Within DFT-LDA, Mo$_4$W (space group I4/m, No. 87) is found to have a calculated E$_g$ of 0.00 eV.
AlAs$_5$Ga$_7$PSb$_2$ (space group Pm, No. 6) was studied in HSE06@PBE, where its calculated E$_g$ equals 0.75 eV.
GeN$_8$Si$_2$SnZn$_4$ (space group P1, No. 1) was studied in HSE06@PBE, where its calculated E$_g$ equals 3.25 eV.
Within PBE0@PBE, antifluorite Rb$_2$Se is found to have a calculated E$_g$ of 3.38 eV.
The (110) surface of MnCo (space group Pm-3m) (7.9 Å film) was studied in r2SCAN meta-GGA, where its calculated E$_g$ equals 0.00 eV.
AlNbTe4 (space group P2/m) was studied in PBE+D3(BJ), where its calculated E$_g$ equals 0.00 eV.
Br$_6$GeZn (space group R3, No. 146) was studied in HSE06@PBE, where its calculated E$_g$ equals 2.34 eV.
Within HSE06@PBE, the (111) surface of fluorite CdF2 (space group Fm-3m) (6.3 Å film) is found to have a calculated E$_g$ of 5.18 eV. Experiment gives bulk CdF2 (Fm-3m) a band gap of 8.0 eV (approximate).
N$_2$ScY(110) (space group P4/mmm, No. 123) (4.7 Å film) was studied in DFT (PBE), where its calculated E$_g$ equals 0.35 eV.
The (11-20) surface of MgHgZn2S4 (space group P3m1) (3.9 Å film) was studied in HSE06@PBE, where its calculated E$_g$ equals 3.48 eV.
P$_2$TaV(100) (space group Imm2, No. 44) (8.0 Å film) was studied in DFT (PBEsol), where its calculated E$_g$ equals 0.00 eV.
AsBi$_4$BrSe$_2$Te$_2$ (space group Cm, No. 8) was studied in HSE06 hybrid DFT (remark: doubtful: the step to a band edge, which was taken from another method's bands, may not hold here), where its calculated E$_g$ equals 0.18 eV.
Within DFT-LDA, a (110) surface slab of Mo$_2$W (about 9 Å thick, with Nb for the outermost Mo) is found to have a calculated E$_g$ of 0.00 eV.
Within DFT (PBE), Cu$_2$Pt (space group C2/m, No. 12) is found to have a calculated E$_g$ of 0.00 eV.
Within DFT (PBEsol), Li$_2$NbO$_6$Sb (space group Amm2, No. 38) is found to have a calculated E$_g$ of 1.51 eV.
A two-dimensional structure of In$_2$SSe (space group P$\bar{3}$m1, No. 164) (3 layers) was studied in r2SCAN+D3(BJ), where its calculated E$_g$ equals 1.38 eV.
Mo$_4$W$_3$(110) (space group C2/m, No. 12) (4.3 Å film) was studied in DFT (PBEsol), where its calculated E$_g$ equals 0.00 eV.
The (10$\bar{1}$0) surface plane of zincite (OZn) (5.7 Å film) was studied in DFT-LDA, where its calculated E$_g$ equals 1.53 eV. Measurements on bulk OZn (P63mc) find a band gap of 3.2 eV (bulk).
H$_3$O$_3$Y (space group P6$_3$/m, No. 176) was studied in DFT-LDA, where its calculated E$_g$ equals 3.80 eV.
Within revTPSS, Ga2Al2PN3 (space group Fmm2) is found to have a calculated E$_g$ of 1.01 eV.
A two-dimensional structure of B$_4$N$_3$P (space group R$\bar{3}$m, No. 166) (5 layers) was studied in PBE+D3, where its calculated E$_g$ equals 2.55 eV.
Within HSE06@PBE, AlPO4 (space group I-4) is found to have a calculated E$_g$ of 7.56 eV. As measured, AlPO4 (phase not stated) has an optical gap of 8.1 eV.
Within DFT (PBE), the (100) surface of monoclinic GaAlO3 (space group C2/m) (5.8 Å film) is found to have a calculated E$_g$ of 3.14 eV. Measurements on GaAlO3 (alloy, R-3c) find a band gap of 6.45 eV (film, XPS energy-loss onset).
GeO$_8$Ti$_3$ (space group P3m1, No. 156) was studied in DFT-LDA, where its calculated E$_g$ equals 3.51 eV.